DFT results

GGA-PBEsol run on MnP-type nickel monosilicide (100), 12.7 Å film finished: WF = 4.87 eV [measured: NiSi (Pnma): work function 4.82 eV]
GGA-PBE run on Cu1 Sn1 Ti1 (10-10) (P63mc), 3.8 Å film finished: WF = 4.53 eV
GGA-PBE run on α-titanium (0001), 9.2 Å film finished: WF = 4.48 eV [measured: work function 4.6 eV ((0001) face)]
optB86b-vdW run on fluorite-type platinum dialuminide (110) (Fm-3m), 12.5 Å film finished: WF = 4.70 eV
LDA run on As2 Cr1 I2 Mo1, ultrathin sheet (remark: doubtful: the cells may differ in a second way, such as a distortion that only some of them made, so their differences needn't come from the stated change) finished: WF = 4.47 eV
HSE run on indium mononitride (InN), slab cut parallel to the (110) plane, about 8 Å thick, with Ga for the outermost In (remark: doubtful: this k-mesh is coarse for a metal) finished: WF = 5.50 eV
GGA-PBEsol run on TiNbO4 (I-4m2), (100) surface, 7.8 Å film finished: WF = 3.85 eV
r²SCAN run on CoFe (R-3m), (11-20) surface, 8.9 Å film finished: WF = 4.07 eV
GGA-PBE run on beta-Sn (I41/amd), (100) surface, 5.9 Å film finished: WF = 3.91 eV [measured: work function 4.4 eV ((100) face)]
GGA-PBE run on Ni2 Pt1 (10-11) (P-3m1), 6.4 Å film finished: WF = 4.71 eV
GGA-PBE run on vanadium trichloride (VCl3), ultrathin sheet finished: WF = 5.72 eV
GGA-PBEsol run on AuNiPdSn (P3m1), (11-20) surface, 4.0 Å film finished: WF = 4.69 eV
GGA-PBEsol run on Rh2Al9, (001) film, about 9 Å thick finished: WF = 4.44 eV
GGA-PBEsol run on palladium diantimonide (PdSb2) (C2/c), (001) face, 12.0 Å film finished: WF = 4.53 eV
GGA-PBE run on Sc1 Y1 (11-20) (P-6m2), 10.3 Å film finished: WF = 2.22 eV
LDA run on tin monophosphide (SnP) (P-3m1), (11-20) face, 8.3 Å film finished: WF = 4.80 eV